Computed values

When TeZn (cubic ZnS type, F-43m) is measured, the bulk modulus is 51 GPa (mean cation polyhedral modulus, equals crystal's by symmetry). At the LDA level, rock salt TeZn shows a bulk modulus B of 69 GPa.
According to EAM (force field), AgNi [R-3m] has a bulk modulus B of 127 GPa.
According to PET-OMat-S (machine-learned potential), Rh6GeSi [P4/mmm] has a bulk modulus B of 223 GPa.
At the PET-MAD-S 1.6+D3(BJ) (machine-learned potential) level, HfPtS4 [P2/m] shows a bulk modulus B of 40 GPa.
At the PBEsol level, YZn2 [Fd-3m] (on the lattice of HfZn2) shows a bulk modulus B of 142 GPa.
According to PET-OMat-S (machine-learned potential), Mo3Nb2V3 [Pmm2] has a bulk modulus B of 200 GPa.
According to SevenNet-0 (machine-learned potential), Co5Cu [P-6m2] has a bulk modulus B of 203 GPa.
According to PBE, AsGaIn2Sb2 [P3m1] has a bulk modulus B of 42 GPa.
At the SevenNet-0 (machine-learned potential) level, Ba3HfO9Zr2 [P4/mmm] shows a bulk modulus B of 155 GPa.
At the PET-OMAD-S+D3(BJ) (machine-learned potential) level, Hf2Zr2SnS10 [P-3m1] shows a bulk modulus B of 48 GPa.
At the PBEsol level, ordered Cs0.5Na0.5H [R-3m] shows a bulk modulus B of 15 GPa.
At the GFN1-xTB (tight binding) level, ordered Sn0.1Si0.4Ge0.5 [I-4m2] shows a bulk modulus B of 74 GPa.
At the MACE-MPA-0 (machine-learned potential) level, Al2TaNbO8 [C2/m] shows a bulk modulus B of 199 GPa.
Experimentally, PbSe (Fm-3m) has a bulk modulus of 47.9 GPa (rock salt, 298 K, high-pressure neutron powder diffraction). According to PBEsol, B1 PbSe has a bulk modulus B of 54 GPa.
Experiment gives NNb (hexagonal epsilon-NNb, P63/mmc) a bulk modulus of 373.3 GPa (ceramic, 300 K, ultrasonic interferometry). According to PBE, NNb [I41md] has a bulk modulus B of 316 GPa.
At the PBE level, ordered In0.5Ga0.5As [P3m1] shows a bulk modulus B of 53 GPa.